SnSiGe₂ (P3m1, no. 156), under biaxial strain of +3% in the (0001) plane | r2SCAN meta-GGA | atomic volume: 26.2 A^3/atom
wurtzite aluminum nitride, uniaxial strain ∥ [0001]: +0.5% | SCAN+rVV10 | atomic volume: 10.3 A^3/atom; vs experiment: unstrained AlN (P63mc): volume 10.43 Å³/atom (diffraction)
stannite copper zinc silicon selenide | r2SCAN meta-GGA | atomic volume: 21.1 A^3/atom
BaAl₂H₂ (P3̄m1, no. 164) | mBEEF | atomic volume: 18.9 A^3/atom
Be₂Hg₂ZnS₅ (I4̄m2, no. 119), uniaxial strain ∥ [110]: -2.4% | r2SCAN meta-GGA | atomic volume: 19.4 A^3/atom
Y2Ni2Te (P-6m2) | PET-OMat-S (machine-learned potential) | atomic volume: 22.3 A^3/atom
Si₂SO₃ (C2, no. 5) | WC | atomic volume: 16.0 A^3/atom
GaAl₂As₂Sb (I4̄m2, no. 119) | PET-OMAD-S (machine-learned potential) | atomic volume: 24.8 A^3/atom